Simulation summary

The (11-20) surface of LaCuOS (space group P-6m2) (6.0 Å film) was studied in PBE+U+D3, where its calculated band gap equals 2.24 eV. As measured, bulk LaCuOS (P4/nmm) has a band gap of 3.1 eV. Within GGA-PBE, the (0001) beta-tungsten disilicide surface (6.6 Å thick film) is found to have a mean distance to the nearest neighbour of 2.534 Å, a distance between the film's outermost nuclei of 4.574 Å and a shortest distance between two atoms of 2.451 Å. the (100) SiSn surface (space group #25) (10.7 Å layer with hydrogen surface passivation) was studied in PET-OMat-S (machine-learned potential), where its surface energy relative to the bulk and H2 molecules equals 0.140 J/m². Within DFT-LDA, a neutral vacant Al site (site 2 of 3) in alumina (Al$_{2}$O$_{3}$) (space group #148) (periodic cell with 40 atoms) is found to have a net spin moment of the cell of 3 μB and a largest spin moment on one atom of 0.336 μB. Within GGA-PBEsol, the (001) NiPt$_{2}$Te$_{3}$ surface (space group #12) (7.6 Å thick film) is found to have a work function of 4.71 eV. IrCo$_{2}$Mn$_{3}$Ge$_{6}$ (space group #65) was studied in GGA-PBEsol, where its energy of formation equals -0.19 eV per atom. Within PBEsol+SOC, a slab model of the (101) surface of mercury (Hg) (~12 Å thick, outermost Hg replaced by Cd) is found to have a density of states within about 0.2 eV of the Fermi level of 0.313 states/eV per atom. Within GGA-PBEsol, a neutral Bi-on-Se antisite defect (3-fold site) in BiSbSeTe$_{2}$ (space group #1) (periodic cell with 30 atoms) is found to have a mean outward shift of the defect site's first shell of neighbours of -0.030 Å and a largest shift of a host atom of 0.167 Å.